Computed values

Compound; Space group; Method; Remark; Formation energy [eV/atom]; measured
gamma-TiAl; P4/mmm, tetragonal; TPSS; doubtful: it includes the strain energy of another functional's geometry; -0.42; formation enthalpy -72.7 kJ/mol
cubic Na10EuSn12; I-43m, cubic; PBE+U; -; -0.28; -
monoclinic ordered ZnGe0.5Si0.5N2; Pc, monoclinic; PET-MAD-S 1.6 (machine-learned potential); -; -0.68; -
rhombohedral RuPd; R-3m, rhombohedral; r²SCAN; -; 0.24; -
orthorhombic ordered PbHf0.5Ti0.5O3; Pmm2, orthorhombic; GGA-PBEsol; -; -2.45; -
monoclinic Rb2K4V2O7; Pc, monoclinic; PBE+U; -; -2.11; -
rhombohedral GaAl5N6; R32, rhombohedral; DFT-LDA; doubtful: it includes the strain energy of another functional's geometry; -1.47; -
InAlGa2N3P; Pm; r2SCAN+rVV10; doubtful: it includes the strain energy of another functional's geometry; -0.48; -
trigonal ordered AuGa0.5Al0.5O2; P-3m1, trigonal; GGA-PBE; -; -1.52; -
hexagonal NaCdP; P6_3mc, hexagonal; BLYP; -; -0.41; -
Mg10GaBi; C2; SevenNet-0 (machine-learned potential); -; -0.04; -
orthorhombic MgSiV2O8; Amm2, orthorhombic; r²SCAN; doubtful: it includes the strain energy of another functional's geometry; -2.43; -